Calculations on monoclinic CdSbP (space group C2) with G0W0 with spin-orbit coupling yield a computed electronic band gap of 0.67 eV.

With linear response in r2SCAN, we obtain for hexagonal SrNi<sub>3</sub>Ga<sub>2</sub> (space group P6/mmm) a λ of 0.20.

Calculations on rhombohedral ZnAlPS (space group R3m) with AMSET without the carriers' screening of phonons (r2SCAN's bands fitted to HSE06's, with spin-orbit coupling) yield an AMSET electron drift mobility at T = 600 K of 51 cm² V⁻¹ s⁻¹, a maximum n-type power factor at 600 K (AMSET) of 17.7 μW/(cm K²), a Seebeck coefficient calculated with AMSET at 600 K and an electron concentration of 10¹⁹ cm⁻³ of -356 μV K⁻¹, a peak dimensionless figure of merit for electron carriers at 600 K with an assumed phonon thermal conductivity κ<sub>ph</sub> of 0.64, an AMSET-calculated n-type mobility at 600 K along the axis with the second-highest mobility of 54 cm² V⁻¹ s⁻¹ and a Fröhlich scattering rate for electrons in the pristine material at 600 K of 84.7 per ps.

With r²SCAN, we obtain for the (10-1) surface of MnPdSb6 (space group C2/m) a work function Φ of 4.66 eV.

With r²SCAN, we obtain for wurtzite ZnSe (space group P63mc) a κ<sub>L</sub> along a at 300 K (BTE, r2SCAN) of 16.62 W/(m K), a b-axis κ<sub>l</sub> at T = 300 K obtained by solving the BTE with the r²SCAN functional of 16.62 W/(m K), a c-axis phonon thermal conductivity κ<sub>ph</sub> at T = 300 K (Boltzmann transport equation, r²SCAN meta-GGA) of 17.58 W/(m K), a r2SCAN BTE mean free path Λ<sub>50</sub> at 50% thermal conductivity accumulation at 300 K of 105.6 nm, a r2SCAN-BTE orientationally averaged lattice thermal conductivity at 300 K in the isotopically pure limit of 17.92 W/(m K) and a 4-phonon to total scattering rate ratio for heat-carrying modes (phonon BTE, r2SCAN, 300 K) of 16.5 %. In the lab, ZnSe (F-43m) shows a thermal conductivity of 18 W/(m K) (300 K, CVD material) and a thermal conductivity of 18 W/(m K) (polycrystal, CVD).

Calculations on the (1 1 1) facet of tetragonal Nb<sub>3</sub>Al<sub>2</sub> (space group P4/mbm) with r²SCAN yield a work function Φ of 4.21 eV.

Calculations on orthorhombic Sc<sub>2</sub>CuSe (space group Cmcm) with r²SCAN yield a bulk modulus B<sub>0</sub> of 90 GPa.

With GGA-PBEsol, we obtain for orthorhombic TiNbB<sub>4</sub> (space group Immm) an electrical resistivity due to phonon scattering at 300 K along the least resistive direction of 5.10 micro-ohm cm, a ratio of the resistivity along the least conductive direction to that along the most conductive of 1.13, a phonon-limited electrical resistivity at 77 K from the Ziman formula of 0.22 micro-ohm cm, a phonon-limited temperature coefficient of resistivity α (300 K) of 0.512 % per K, an electron momentum relaxation time at 300 K (Drude model) of 20.9 fs and a PBEsol plasma energy of 6.61 eV.

With r²SCAN, we obtain for orthorhombic Y<sub>2</sub>Ge<sub>5</sub> (space group Pmmn) a magnetic moment of 0.00 Bohr magnetons per atom.

Calculations on trigonal ZrTi<sub>3</sub>In<sub>2</sub>N<sub>2</sub> (space group P3m1) with r²SCAN yield a ρ of 6.76 g/cm3, a decomposition energy ΔE<sub>d</sub> (compound minus competing phases) of 20 meV atom⁻¹, a cohesive energy of 5.46 eV per atom and an electronic density of states at the Fermi level N(E<sub>F</sub>) of 0.45 per eV per atom.

Calculations on the (103) surface of Ti3C2N (space group Immm) with r²SCAN yield a surface energy per unit area of 1.61 J/m^2.

With the Boltzmann equation for a metal (on r2SCAN's electron-phonon coupling, with PBEsol's spin-orbit correction), we obtain for La8NiIr5 (space group I-4) an electron MFP at 300 K (r²SCAN, incl. SOC correction if any) of 3.4 nm, a r2SCAN electron-phonon resistivity at 300 K, SOC-corrected where applicable of 101.68 micro-ohm cm, a r2SCAN square-wire resistivity ρ (w = 8 nm, T = 300 K, any SOC correction included) of 134.0 micro-ohm cm, a τ<sub>Drude</sub> (300 K, r2SCAN, SOC-corrected where applicable) of 8.1 fs, a ratio of the resistivity along the least conductive direction to that along the most conductive of 1.10 and an electrical resistivity due to phonon scattering at 300 K along the least resistive direction of 98.67 micro-ohm cm.

With r²SCAN, we obtain for the (2 1 0) facet of orthorhombic HfWSi (space group Pnma) a work function Φ of 4.49 eV.

Calculations on FeSi-type OsSi (space group P2<sub>1</sub>3) with HSE yield a computed electronic band gap of 1.14 eV. Experimentally, OsSi (P213) has a band gap of 0.34 eV (direct).

Calculations on orthorhombic Cu<sub>2</sub>CdSiTe<sub>2</sub>Se<sub>2</sub> (space group Fmm2) with AMSET without the carriers' screening of phonons (r2SCAN's bands fitted to HSE06's, with spin-orbit coupling) yield a μ<sub>h</sub> (AMSET, 300 K) of 123 cm² V⁻¹ s⁻¹, a p-type PF_max (AMSET, 300 K) of 7.9 μW/(cm K²), an AMSET thermopower at 300 K for 10¹⁹ cm⁻³ hole doping of 221 μV K⁻¹, a figure of merit zT at 300 K and optimal hole doping, using an assumed value of κ<sub>l</sub> of 0.16, a hole drift mobility along the second-best axis at T = 300 K from AMSET of 87 cm² V⁻¹ s⁻¹ and a polar optical phonon scattering rate of holes in the pure crystal at 300 K of 31.1 per ps.

With r2SCAN+rVV10, we obtain for orthorhombic Ta<sub>3</sub>Ir<sub>5</sub> (space group Cmmm) a maximum atomic magnetic moment μ<sub>max</sub> of 0.21 μB, a magnetic polarization J of 0.00 T, a modulus of the electron spin polarization P(E<sub>F</sub>) of 0.00 % and an energy of the lowest non-ferromagnetic order relative to the ferromagnetic state of -9 meV per magnetic atom.

Calculations on hexagonal CaGdPd<sub>2</sub>As<sub>2</sub> (space group P6<sub>3</sub>/mmc) with r²SCAN (remark: the magnetic order is undecided) yield a magnetic moment of 0.00 Bohr magnetons per atom.

With r²SCAN, we obtain for rhombohedral AlB (space group R3m) a ΔH<sub>f</sub> of 0.05 eV per atom.

Calculations on In4Bi3As (space group P-43m) (wavelength: 532, thickness: 10) with GGA-PBEsol yield a R at 532 nm of 40 %, a LSPR quality factor −ε′/ε″ (λ = 532 nm) of 0.00, a perceptual lightness L* of 70, a red–green coordinate a* of 2, a colour coordinate b* of -2 and a C* of 3.

Calculations on KPd4Tl6 (space group I-42m) with r²SCAN yield a ρ of 10.48 g/cm3, a decomposition energy ΔE<sub>d</sub> (compound minus competing phases) of 10 meV atom⁻¹, a cohesive energy of 2.92 eV per atom and an electronic density of states at the Fermi level N(E<sub>F</sub>) of 0.54 per eV per atom.

With revTPSS, we obtain for KNi2Se2 (space group I4/mmm) an atomic volume of 19.7 Å³/atom. In experiments on it, the volume is 20.49 Å³/atom (300 K, diffraction).

With r²SCAN, we obtain for cubic Mg<sub>2</sub>GeO<sub>4</sub> (space group Fd-3m) (no spin) an atomic volume of 10.0 Å³/atom. In experiments on Mg2GeO4 (Fd-3m), the volume is 10.01 Å³/atom (diffraction).

With r²SCAN, we obtain for LaPdZnSi2 (space group I-4m2) a ΔH<sub>f</sub> of -0.80 eV per atom.

With HSE, we obtain for tetragonal La<sub>2</sub>O<sub>2</sub>Te (space group I4/mmm) a computed lowest direct bandgap of 3.06 eV and a computed E<sub>g</sub> (with SOC) of 2.58 eV.

With HSE, we obtain for tetragonal Na<sub>2</sub>LaYF<sub>8</sub> (space group I-4) a computed electronic band gap of 9.26 eV.

Calculations on monoclinic Mg<sub>2</sub>NbN<sub>3</sub> (space group C2/c) with r²SCAN yield an elastic shear modulus of 76 GPa and a Young's modulus (Y) of 197 GPa.

With r²SCAN, we obtain for Magnéli phase V<sub>5</sub>O<sub>9</sub> a magnetic moment of 0.50 Bohr magnetons per atom.

Calculations on Pr2Rh2Ge (space group C2/c) with r²SCAN (remark: 4f moments left out) yield a magnetic moment of 0.00 Bohr magnetons per atom.

Calculations on SrCaNi(PO4)2 (space group P-1) with r2SCAN+U yield a maximum atomic magnetic moment μ<sub>max</sub> of 1.71 μB, a magnetic polarization J of 0.00 T and an energy of the lowest non-ferromagnetic order relative to the ferromagnetic state of -1 meV per magnetic atom.

With r2SCAN+rVV10, we obtain for double perovskite Sr<sub>2</sub>AlSbO<sub>6</sub> a bulk modulus B<sub>0</sub> of 182 GPa.

Calculations on monoclinic Na<sub>3</sub>Cu<sub>2</sub>FeO<sub>6</sub> (space group C2/m) with r2SCAN+U with independent particles and r2SCAN+U's gap, at long wavelengths yield a static birefringence Δn (IPA) of 3.215 and an index of refraction n(λ → ∞) at the independent-particle level of 3.49.

With HSE, we obtain for Cu2ZnSiTeS3 (space group Cm) (temperature: 300) a lattice part of the thermal conductivity parallel to c at 300 K (Boltzmann transport theory, HSE06 hybrid DFT) of 4.73 W/(m K).